First-principles data

Calculations on Rb₃BP₂ (C2/c) with hybrid DFT (HSE06) yield a computed bandgap energy of 2.44 eV.

Calculations on lanthanum disilicide (P6/mmm) with linear response in r²SCAN yield a r2SCAN electron-phonon coupling strength of 1.09.

With r²SCAN+rVV10, we obtain for AgSb₂S₃Br (P2₁/m) a net magnetic moment μ of 0.00 μB per atom.

Calculations on K₃F₂ (P-3m1) with r²SCAN+rVV10 yield an integrated solar absorptance A_sol of an optically flat surface of 48 %, a quasi-static Q_LSPR (−ε1/ε2) at 633 nm of 0.00 and a reflectivity at 633 nm of 63 %.

Calculations on aurous iodide (P4/nmm) with HSE06+D3 yield a computed smallest direct gap of 0.90 eV, a mass density of 9.73 g cm⁻³ and a formation energy with respect to competing phases of 124 meV per atom. Experiment gives AuI (P42/ncm) a density of 8.25 g/cm³ (293 K, pycnometry).

With hybrid DFT (HSE06), we obtain for cesium calcium tribromide (P6₃/mmc) a computed smallest direct gap of 5.49 eV.

With DFT (r2SCAN), we obtain for ThOCl (P4/nmm) (remark: the magnetic order is undecided) a largest site-resolved magnetic moment of 0.06 μ_B, a Js of 0.03 T, an abs((N_↑ − N_↓)/(N_↑ + N_↓)) at EF of 1 % and an energy gain of the FM state over the most stable alternative spin configuration of 1 meV per magnetic atom.

Calculations on Cu2ZnBr4 (P-42m) with DFT (r2SCAN) (remark: without LO-TO splitting) yield a highest optical phonon frequency at Γ of 205 cm^-1.

With DFT (PBEsol), we obtain for Ti₂InN MAX phase an Allen–Dynes logarithmic average frequency of 27.5 meV, an intrinsic London penetration depth of 72 nm, an intrinsic coherence length ξ0 of 645 nm, a superconducting gap anisotropy on the Fermi surface of 147 % and a λep⟨(ħω)²⟩ of 489 meV².

With r²SCAN+rVV10, from the optical spectrum, we obtain for HfZrBCl₂ (P3m1) an intraband plasma frequency of 3.90 eV.

With r²SCAN+rVV10, we obtain for Cs₃Sn₂Br₉ (Pnma) a cell volume per atom of 35.9 Å³ per atom.

With DFT (r2SCAN), we obtain for SmVO4 (Ia-3d) (remark: without LO-TO splitting) a highest optical phonon frequency at Γ of 951 cm^-1. In experiments on SmVO4 (I41/amd), the highest zone-centre phonon is 873 cm⁻¹ (powder, Raman scattering).